Calculated properties

Within DFT (LDA), tetragonal barium tantalum oxide BaTa7O9 (P4/mmm) is found to have a density of states within about 0.4 eV of the Fermi energy of 0.228 states/eV per atom.
Within MACE-MPA-0+D3(BJ) (machine-learned potential), ZnInPTe (R3m) is found to have a K0 of 62 GPa.
trigonal zinc sulfide ZnS (P3m1) was studied in hybrid DFT (HSE06), where its average volume per atom equals 20.0 Å^3/atom. Experiment gives ZnS (P63mc) a volume of 19.81 Å³/atom (diffraction).
tetragonal Au-Ag-Sn compound Au15AgSn4 (P4/mmm) was studied in DFT (PBEsol), where its elastic modulus C33 equals 138.3 GPa, its elastic modulus C44 equals 3.87 GPa, its polycrystalline Poisson's ratio ν (Hill average) equals 0.481, its longitudinal sound velocity vl (polycrystalline) equals 2.934 km s⁻¹, its S-wave velocity of the polycrystalline material equals 0.561 km s⁻¹ and its elastic Debye temperature θD equals 72.67 K.
trigonal scandium titanium nitride Sc2Ti3N4 (P-3m1) (+2% (0001) biaxial strain, out-of-plane dimension fixed) was studied in SCAN, where its density of states within about 0.2 eV of the Fermi energy equals 0.423 states/eV per atom.
tetragonal Ca1 F1 H1 (P4222) was studied in SCAN+rVV10, where its threshold energy for strong absorption (10 per micrometer) equals 4.188 eV, its reflectance (589 nm) equals 7.170 %, its index of refraction at 589 nm equals 1.731, its k at 589 nm equals 0.000, its index of refraction at 193 nm equals 2.096 and its k at 193 nm equals 0.623.
Within DFT (r2SCAN), Fe9O10 (P-1) (remark: not the ground state) is found to have a unit-cell parameter a of 5.123 Å, a lattice parameter b of 6.014 Å, a lattice constant c of 6.770 Å, a crystal density of 5.789 g/cc and an average distance from each atom to its closest neighbor of 2.035 Å.
Within DFT (PBEsol), orthorhombic Ba1 Pb2 Se1 Te2 (Immm) is found to have an average volume per atom of 34.2 Å^3/atom.
monoclinic Ca2 Ge1 Se8 Sn1 Sr4 (C2/m) was studied in PET-OMat-S (machine-learned potential), where its average volume per atom equals 28.8 Å^3/atom.
trigonal Mg1 Se1 Te3 Zn3 (P3m1) (lattice fixed to that of MgCd3SeTe3) was studied in PET-MAD-S 1.6 (machine-learned potential), where its K0 equals 22 GPa.
Within HSE06@PBE, Rb2Pt3S4 (Fmmm) (-2% biaxial strain in the (001) plane) is found to have a calculated bandgap of 2.34 eV.
Within WC, monoclinic sodium mercury telluride NaHgTe (C2/m) is found to have a heat of formation of -0.44 eV atom⁻¹.